VGaO<sub>3</sub> in Cmcm, (110) facet, t<sub>film</sub> = 9.0 Å by HSE06 (remark: not the ground state) → largest spin moment on one atom 1.678 μB
SrSbO<sub>3</sub> in R3 by HSE06 → theoretical band gap 3.43 eV
Ba5Cr5O14 in P-3m1, As substituting for O (2-fold site), 1 in 14 by r2SCAN+rVV10 (remark: not the ground state) → net spin moment of the cell 11 μB, largest spin moment on one atom 2.500 μB
LiBaPO<sub>4</sub> in Cc, arsenic atom occupying a phosphorus lattice site, 1 in every 6 substituted by DD-RSH-CAM → theoretical widest gap near the Fermi level 8.708 eV, theoretical gap between filled and empty levels 8.708 eV
defect chalcopyrite CdAl<sub>2</sub>S<sub>4</sub>, germanium atom occupying an aluminum lattice site (site 2 of 2), 1 in every 10 substituted by HSE06+D3(BJ) → theoretical widest gap near the Fermi level 2.225 eV, theoretical gap between filled and empty levels 0.748 eV, net spin moment of the cell 1 μB, largest spin moment on one atom 0.190 μB [observed: undoped CdAl2S4 (tetragonal, I-4): band gap 4.2 eV (approximate)]
SrCuPtGe<sub>2</sub> in I-4m2, (100) facet, t<sub>film</sub> = 10.7 Å by PBEsol → theoretical band gap 0.00 eV
A15 Mo3Sn in Pm-3n, Mg substituting for Mo, 1 in 24 by rev-vdW-DF2 → density of states within about 0.4 eV of the Fermi level 0.567 states/eV per atom
RuSi4P4 in P1 by HSE06 → theoretical widest gap near the Fermi level 2.224 eV, theoretical gap between filled and empty levels 2.224 eV [observed: band gap 1.9 eV (powder, diffuse reflectance)]
Ta<sub>3</sub>Mo<sub>3</sub>C<sub>4</sub> in P4mm, neutral tantalum vacancy defect (site 1 of 3), 40-site supercell by r²SCAN → mean outward shift of the defect site's first shell of neighbours 0.047 Å, largest shift of a host atom 0.360 Å
In<sub>2</sub>SeS in Pmn2<sub>1</sub>, (110) facet, t<sub>film</sub> = 3.8 Å by vdW-DF3-opt1 → ionization potential 5.81 eV
RuCoNi in I4mm by r²SCAN (remark: doubtful) → magnetic moment 1.00 μB/atom
NaAg<sub>2</sub>TlSe<sub>2</sub> in P-3m1, (11-20) facet, t<sub>film</sub> = 11.1 Å by HSE06 → theoretical smallest direct gap 1.216 eV
LaZnSbS in R-3m, tellurium atom occupying an antimony lattice site, 1 in every 8 substituted by optB86b-vdW (remark: doubtful: it includes the strain energy of another functional's geometry) → substitution energy -0.39 eV
Hf<sub>5</sub>C<sub>4</sub>N in Immm, (010) facet, t<sub>film</sub> = 6.9 Å by r2SCAN+SOC (remark: doubtful) → work function 3.31 eV
Ba<sub>4</sub>ZnAl in P4/mmm, neutral barium self-interstitial, 24 atoms per supercell, pure elements as reference by TM (remark: doubtful: it includes the strain energy of another functional's geometry) → formation energy 0.90 eV
PbSnSSe in Cm, (010) facet, t<sub>film</sub> = 6.3 Å by PBEsol → ionization potential 4.75 eV
Sc<sub>6</sub>WSb<sub>2</sub> in P-62m by PBEsol → bulk modulus 79 GPa
Ca2HgBr6 in C2/m, sheet, 4 layers by r2SCAN+D3(BJ)-ATM (remark: doubtful) → hole mass (harmonic mean over directions) 0.979 m_e
La<sub>5</sub>Ga<sub>2</sub> in C2/c, cadmium atom occupying a gallium lattice site, 1 in every 8 substituted by r²SCAN (remark: doubtful: the cells may differ in a second way, such as a distortion that only some of them made, so their differences needn't come from the stated change) → density of states within about 0.4 eV of the Fermi level 1.075 states/eV per atom
SrRu2GeP in I4mm, Fe substituting for Ru, 1 in 10 by PBEsol → density of states within about 0.4 eV of the Fermi level 0.493 states/eV per atom
Tl<sub>2</sub>TiCl<sub>2</sub>Br<sub>4</sub> in C2/m by PET-MAD-S 1.6 (machine-learned potential) → formation energy -1.46 eV/atom
PtPdCu<sub>6</sub> in P4/mmm, neutral copper-on-palladium antisite defect, 32 atoms per supercell, pure elements as reference by PET-OMat-S (machine-learned potential) → formation energy 0.43 eV
Hg2ZnS2Se in Cm, Te substituting for S (site 4 of 4), 1 in 12 by PET-OMat-S (machine-learned potential) → substitution energy 0.40 eV
6H-ZnS, rhodium atom occupying a zinc lattice site (site 2 of 3), 1 in every 18 substituted by r²SCAN → theoretical widest gap near the Fermi level 0.830 eV, theoretical gap between filled and empty levels 0.830 eV [observed: undoped ZnS (6H, P63mc): band gap 3.84 eV]
Pd<sub>2</sub>Ni<sub>2</sub>GeSi in P4mm, neutral silicon-on-palladium antisite defect (next to 4 Ge, 4 Ni, 4 Pd and 1 Si), 24 atoms per supercell, pure elements as reference by r²SCAN → formation energy 2.82 eV
melilite-type Ca<sub>2</sub>CoSi<sub>2</sub>O<sub>7</sub>, yttrium atom occupying a calcium lattice site, 1 in every 8 substituted by r2SCAN+rVV10 → theoretical widest gap near the Fermi level 1.562 eV, theoretical gap between filled and empty levels 0.000 eV
Sc3HfCu2 in P4mm by r²SCAN (remark: without LO-TO splitting) → highest zone-center phonon 215 cm-1
AsS2 in C2 by r2SCAN+D3(BJ) → electron effective mass 1.29 m_e
ScAlN<sub>2</sub> in P2/m by HSEsol → theoretical widest gap near the Fermi level 1.831 eV, theoretical gap between filled and empty levels 1.831 eV
NiAu<sub>6</sub>Cu<sub>5</sub> in Immm, (001) facet, t<sub>film</sub> = 6.0 Å by HSE03 → work function 4.79 eV
SrCa<sub>3</sub>Rh in P-1, (001) facet, t<sub>film</sub> = 21.1 Å by r²SCAN → mean distance to the nearest neighbour 2.826 Å, distance between the film's outermost nuclei 20.82 Å, shortest distance between two atoms 2.620 Å
CaAlSi in I4<sub>1</sub>md by AM05 → density of states within about 0.4 eV of the Fermi level 0.378 states/eV per atom